Calculated properties

compound, symmetry, case, method, remark, calculated Eg^dir [eV], experimental value
rock-salt lead(II) selenide, Fm-3m, -, PBE0, -, 1.351, "smallest direct gap 0.29 eV (rocksalt, 300 K)"
orthorhombic AgAlSeS, I212121, -1% biaxial strain in the (001) plane, hybrid DFT (HSE06), -, 2.715, -
cubic Hg4SeTe3, P-43m, -2.4% uniaxial strain along [111], PBE0, "doubtful: the step to a band edge, which was taken from another method's bands, may not hold here", 0.814, -
tetragonal Pb2ZrSnO6, P4/mmm, at 8 GPa, HSE06@PBE, -, 3.595, -
3C-SiC, F-43m, -, GFN1-xTB (tight binding), -, 3.830, "smallest direct gap 6.0 eV (3C, 298 K)"
Ti2S3Se, -, "ultrathin sheet, on the lattice of Hf2S3Se", DFT-PBE, -, 0.588, -
tetragonal BaPbTi2O6, P4mm, -, hybrid DFT (HSE06), -, 3.495, -
hexagonal Ge2Sb2Te5, P-3m1, -, hybrid DFT (HSE06), -, 0.640, optical gap 0.5 eV (hexagonal)
tetragonal Cs2BaPbBr6, P4/mmm, -, PBE+D3, -, 2.257, -
rhombohedral Mn2ZrTiO6, R3, -, PBE+U, -, 2.876, -
TiSiO4, F-43m, at 1.5 GPa, hybrid DFT (HSE06), -, 6.242, -
tetragonal aluminium antimonate (AlSbO4), I-4, at 1.5 GPa, HSE06@PBE, -, 5.002, -
Ga2CS, P3m1, -, revTPSS, -, 1.352, -
monoclinic MgSnSi2O7, C2, -, HSE06@PBE, -, 5.093, -
w-BN, P63mc, +0.8% biaxial strain in the (11-20) plane, GFN1-xTB (tight binding), -, 9.391, "BN (hexagonal (h-BN), P63/mmc): smallest direct gap 6.4 eV (film, 300 K, photocurrent spectroscopy)"
trigonal YLuAl2O6, P-3m1, +2% biaxial strain in the (10-10) plane, DFT (LDA), -, 3.754, -
monoclinic Al4SbPAs2, Pm, +0.75% uniaxial strain along [001], HSE06@PBE, -, 1.313, -
BiIn3Se2Te4, -, ultrathin sheet, hybrid DFT (HSE06), -, 1.263, -
GeSiS4, P-4m2, -, HSEsol, -, 2.704, -
rhombohedral BaSrHfZrO6, R-3m, -, HSE06@PBE, -, 5.277, -
alpha-lithia, -, at 6 GPa, GW (G₀W₀@PBEsol), -, 8.449, -
trigonal Zn2STe, P3m1, -, DFT-PBE, -, 0.316, -
tetragonal Cs2SrV4O12, P4/mmm, "+3% uniaxial strain along [001], other dimensions held", AM05, -, 2.581, -
β-silver aluminum oxide, -, +1.2% biaxial strain in the (010) plane, LAK, -, 1.659, -
tetragonal PbZn4S5, I-4m2, -, DFT-PBE, -, 1.768, -
trigonal Cd2SeTe, P3m1, "+3% biaxial strain in the (0001) plane, other dimensions held", hybrid DFT (HSE06), -, 0.809, -
GeBi2Te4, -, "ultrathin sheet, +1% biaxial strain in its plane", DFT (r2SCAN), -, 1.263, -
BaSrZr2O6, Fm-3m, at 4 GPa, DFT-PBE, -, 3.294, -
zinc(II) oxide (ZnO), -, +2.4% uniaxial strain along [0001], GW (G₀W₀@PBEsol), -, 1.776, unstrained ZnO (P63mc): band gap 3.4 eV (298 K)
rhombohedral arsenic(III) iodide (AsI3), R-3, +2% uniaxial strain along [1-100], LAK, -, 2.466, -
In3AlN4, Pm, -1.5% biaxial strain in the (100) plane, PBE0@PBE, -, 1.980, -
orthorhombic K3TaNb2O9, Amm2, +4.5% biaxial strain in the (100) plane, DFT-PBEsol, -, 2.973, -